Computed values

CaScAuSn (F4̄3m, cubic); DFT-r2SCAN; average volume per atom: 23.2 Å³/atom
FeRu2(CO)6Cl6·8H2O (P-1); r2SCAN+U+rVV10; average volume per atom: 12.6 Å³/atom; vs observed: volume = 13.11 Å³/atom (100 K, diffraction)
Y₂Ni₄RuGe₃ (P4̄m2, tetragonal); DFT-r2SCAN; average volume per atom: 15.8 Å³/atom
La₆TeSe₂S₃ (C2/m, monoclinic); r2SCAN+rVV10; average volume per atom: 27.6 Å³/atom
TiTa₂B₆ (P6/mmm, hexagonal); DFT-r2SCAN; average volume per atom: 8.9 Å³/atom
La₄Cu₂ZnMoO₁₂ (C2/m, monoclinic); DFT-r2SCAN; average volume per atom: 15.0 Å³/atom
RbPbCo₂Cl₈ (R3̄, rhombohedral); r2SCAN+U+rVV10; average volume per atom: 26.8 Å³/atom
Ag₄Zn₈Ge (Pmm2, orthorhombic); DFT-r2SCAN; average volume per atom: 16.2 Å³/atom
Y2InGa2 (P4/mbm); DFT-r2SCAN; average volume per atom: 22.9 Å³/atom
La₅Sn₂As (I4/mcm, tetragonal); DFT-r2SCAN; average volume per atom: 31.4 Å³/atom
V₄AlSiC₂ (P6̄m2, hexagonal); DFT-r2SCAN; average volume per atom: 11.5 Å³/atom
MoCrAs2 (Pmc21); DFT-r2SCAN; average volume per atom: 16.3 Å³/atom